DFT results

Task: estimate the PBEsol result for orthorhombic zirconium disulfide (space group #61).
Answer: computed Eg (direct) 0.801 eV

Task: estimate the PBEsol result for trigonal ordered W1.5Mo1.5AlC2 (space group #164).
Answer: bulk modulus B0 243 GPa

Q: What does PBEsol give for tetragonal PbLaO2Br (space group #107)?
A: The lowest zone-center optical phonon frequency (negative if imaginary) is 66.62 cm⁻¹, the direction-averaged optical dielectric constant is 5.184, the lattice thermal conductivity at 300 K, averaged over x, y and z is 3.865 W m⁻¹ K⁻¹, the phonon thermal conductivity perpendicular to the c-axis at 300 K is 5.509 W m⁻¹ K⁻¹, the lattice thermal conductivity in the c direction at 300 K is 0.578 W m⁻¹ K⁻¹ and the lattice thermal conductivity (κxx + κyy + κzz)/3 at 300 K with one isotope per element is 3.880 W m⁻¹ K⁻¹.

Q: What does HSE06 give for CaIn2O4 (space group P21/m)?
A: The transverse sound velocity vt of the polycrystalline aggregate is 2.739 km s⁻¹ and the θD from elastic constants is 377.7 K.

Task: estimate the optB86b-vdW result for Ni2GeO4 (space group Fd-3m) (-1% biaxial strain in the (001) plane).
Answer: maximum local spin moment 1.549 μB
In experiments on unstrained Ni2GeO4 (cubic, Fd-3m), the ordered moment is 2.2 μB (for Ni, 4.2 K).

Q: What does HSE06 give for WSn2S2Se4 (space group P3m1)?
A: The density of electronic states g(E) within roughly 0.2 eV on either side of the Fermi level is 0.169 states/eV per atom.

Q: What does r2SCAN+rVV10 give for orthorhombic La2SeO5 (space group #39) (remark: doubtful)?
A: The electron band mass is 2.85 m₀.

Q: What does rev-vdW-DF2 give for monoclinic strontium metavanadate (space group #12) (P = 6 GPa)?
A: The cell volume per atom is 12.3 Å3/atom.
In the lab, SrV2O6 (Pnma) at ambient pressure shows a volume of 12.49 Å³/atom (diffraction).

Q: What does TPSS give for cubic intermetallic HfPdNiAl (space group #216)?
A: The cell volume per atom is 15.1 Å3/atom.

Task: estimate the PBEsol result for SrMgC2O6 (space group R-3).
Answer: static εr 9.2

Task: estimate the LDA result for hexagonal cadmium oxide (space group #194).
Answer: cell volume per atom 14.8 Å3/atom
In the lab, CdO (Fm-3m) shows a volume of 12.94 Å³/atom (diffraction).

Q: What does BLYP give for heazlewoodite-type trinickel diselenide?
A: The density of electronic states g(E) within roughly 0.2 eV on either side of the Fermi level is 0.432 states/eV per atom.

Q: What does PBEsol give for orthorhombic intermetallic MgPd5 (space group #65) (P = 1.5 GPa)?
A: The cell volume per atom is 14.6 Å3/atom.

Q: What does PET-MAD-S 1.6 (machine-learned potential) give for tetragonal MgBeSi2As4 (space group #82)?
A: The lowest zone-center optical phonon frequency (negative if imaginary) is 101.5 cm⁻¹, the lattice thermal conductivity at 300 K, averaged over x, y and z is 35.80 W m⁻¹ K⁻¹, the phonon thermal conductivity perpendicular to the c-axis at 300 K is 36.75 W m⁻¹ K⁻¹, the lattice thermal conductivity in the c direction at 300 K is 33.90 W m⁻¹ K⁻¹ and the lattice thermal conductivity (κxx + κyy + κzz)/3 at 300 K with one isotope per element is 36.14 W m⁻¹ K⁻¹.

Task: estimate the PET-MAD-S 1.6 (machine-learned potential) result for tetragonal LaCu2B2C (space group #139).
Answer: Voigt–Reuss–Hill shear modulus 53.37 GPa, E_VRH 141.1 GPa, elastic constant C11 208.1 GPa, elastic constant C12 85.93 GPa, elastic constant C13 109.8 GPa and elastic constant C33 163.7 GPa

Q: What does PBEsol+D3(BJ) give for tetragonal intermetallic CsMg4Bi3 (space group #123)?
A: The bulk modulus B0 is 27 GPa.

Q: What does HSE06+D3(BJ) give for trigonal Sn2PtS3Se3 (space group #156)?
A: The computed electronic band gap is 0.75 eV.

Q: What does PBEsol give for rhombohedral magnesium germanide (MgGe2) (space group #166)?
A: The θD from elastic constants is 302.8 K.

Q: What does r2SCAN give for trigonal lithium indium telluride (space group #164) (uniaxial strain ∥ [11-20]: -0.75%)?
A: The cell volume per atom is 27.3 Å3/atom.

Task: estimate the HSE06 result for Ta4NbTiC3 (space group P3m1).
Answer: cell volume per atom 13.6 Å3/atom

Task: estimate the r2SCAN result for hexagonal Hf2NSe (space group #194).
Answer: calculated density 12.12 g cm⁻³, average nearest-neighbor distance ⟨dNN⟩ 2.390 Å, cell parameter a 3.419 Å, unit-cell edge length c 12.18 Å and mean N-site bond distance (CN = 6) 2.266 Å

Q: What does r2SCAN-L give for TiTa2VC2 (space group Pm) (remark: doubtful: it includes the strain energy of another functional's geometry)?
A: The formation energy per atom is -0.64 eV atom⁻¹.

Q: What does SevenNet-l3i5 (machine-learned potential) give for CaGa2SiN4 (space group I-42m)?
A: The cell volume per atom is 12.1 Å3/atom.

Q: What does r2SCAN give for GeS2 (space group I41/amd)?
A: The lowest zone-center optical phonon frequency (negative if imaginary) is -220.5 cm⁻¹.

Task: estimate the r2SCAN result for orthorhombic bismuth metasilicate (space group #36).
Answer: static εr 34.6
Measurements on it find a static permittivity of 30 (orthorhombic).

Task: estimate the HSE06+D3(BJ) result for monoclinic ordered In0.5Ga0.5SeI (space group #8) ((010) plane strained biaxially by -1.5%).
Answer: computed Eg (direct) 1.948 eV, elastic strain energy 1.846 meV per atom and mean in-plane normal stress in the tension-positive convention -0.666 GPa

Q: What does PBEsol give for orthorhombic intermetallic Co2RhNi3Cd6 (space group #71) (fixed Co2RhNi3Zn6 cell) (remark: without LO-TO splitting)?
A: The highest optical phonon frequency at Γ is 354 cm⁻¹.

Task: estimate the HSE06 result for tetragonal KNa2BP2 (space group #139).
Answer: computed Eg (direct) 2.465 eV

Task: estimate the PBEsol result for orthorhombic ordered BaScAs0.5P0.5 (space group #74).
Answer: cell volume per atom 31.1 Å3/atom

Task: estimate the r2SCAN+D4 result for rhombohedral potassium indium oxide (KInO2) (space group #166) (remark: without LO-TO splitting).
Answer: highest optical phonon frequency at Γ 491 cm⁻¹

Task: estimate the r2SCAN result for tetragonal NaPtPS4 (space group #140).
Answer: static εr 7.5

Task: estimate the PBEsol+D3 result for rhombohedral calcium bismuth sulfide (CaBi2S4) (space group #166).
Answer: formation energy per atom -1.03 eV atom⁻¹